Calculated properties

We ran DFT-PBEsol on MgCN2 (space group P63/mmc) (+4.5% shear strain between [1-100] and [0001]) and found that its static permittivity is 9.
We ran DFT-PBEsol on RbYIn2Br6 (space group R3) and found that its static permittivity is 11.
When Mg3ZnSe4 (space group P-43m) is calculated with DFT-r2SCAN, the static permittivity is 7.
When ZrTiPt2Si2 (space group P-4m2) (biaxially strained by -1.6% in the (100) plane) is calculated with r2SCAN+D3(BJ), the static permittivity is 20.
We ran DFT-PBEsol on NaLiNb2O4 (space group P-6m2) (2 + 2 superlattice) and found that its static permittivity is 13.
We ran DFT-PBEsol on Zr2CN4 (space group P-3m1) and found that its static permittivity is 19.
We ran DFT-PBEsol on BaCaBi2O4I2 (space group Amm2) and found that its static permittivity is 15.
We ran DFT-PBEsol on alpha-ZnP2 (space group P43212) (-1.5% uniaxial strain along [001]) and found that its static permittivity is 11. Measurements on unstrained ZnP2 (P21/c) find a static permittivity of 9.3 (along c).
When SrSnWO6 (space group P312) is calculated with DFT-r2SCAN, the static permittivity is 15.
We ran DFT-PBEsol on K4SeSO6 (space group P3m1) (biaxially strained by -1% in the (0001) plane) and found that its static permittivity is 10.
When LaNiSb (space group F-43m) is calculated with DFT-PBEsol (remark: doubtful), the static permittivity is 24.
We ran DFT-r2SCAN on BaTaNbO6 (space group Cm) (uniaxially strained by +0.75% along [001]) and found that its static permittivity is 15.
When MgGeN2 (space group I-42d) is calculated with DFT-PBEsol, the static permittivity is 9.
We ran DFT-PBEsol on scandium oxide (space group Pbcn) and found that its static permittivity is 25. In the lab, Sc2O3 (bixbyite, Ia-3) shows a static permittivity of 14.
When barium carbide (space group C2/m) is calculated with DFT-PBEsol, the static permittivity is 11.
We ran DFT-PBEsol on Mg2Sn2Se3Te (space group Cm) (remark: doubtful) and found that its static permittivity is 71.
We ran DFT-PBEsol on Na2CsNbO4 (space group I-42m) (keeping the Na2TlNbO4 lattice) and found that its static permittivity is 6.
We ran DFT-PBEsol on Sc2InAlN4 (space group P3m1) and found that its static permittivity is 13.
When chalcopyrite magnesium germanium arsenide is calculated with DFT-r2SCAN (remark: doubtful), the static permittivity is 12.
We ran DFT-r2SCAN on TiSi5C6 (space group R3) and found that its static permittivity is 13.
We ran DFT-PBEsol on Ag2HgBr2I2 (space group P1) (remark: doubtful) and found that its static permittivity is 9.
When Sr3CaS4 (space group Cmmm) is calculated with DFT-r2SCAN, the static permittivity is 11.
We ran DFT-PBEsol on dolomite-type BaB2SnO6 and found that its static permittivity is 11. In the lab, it shows a static permittivity of 8.5 (dolomite type, ceramic, at 1 MHz).
We ran DFT-r2SCAN on Na2PbI4 (space group Cmmm) (biaxially strained by -1.2% in the (001) plane) and found that its static permittivity is 10.